First-principles data

1. half-Heusler hafnium nickel tin, uniaxially strained by -3% along [111]: PET-MAD-S 1.6 (machine-learned potential) volume 18.3 Å³ per atom; vs experiment: unstrained HfNiSn (F-43m): volume 18.77 Å³/atom (diffraction)
2. CdHg₂Se₃ (space group Imm2): Stillinger-Weber (force field) volume 28.0 Å³ per atom
3. Ga₂CuIn (space group P4/mmm): vdW-DF-C09 volume 17.9 Å³ per atom
4. ZrNb₃Si₄ (space group Pm), P = 2 GPa: LDA volume 15.2 Å³ per atom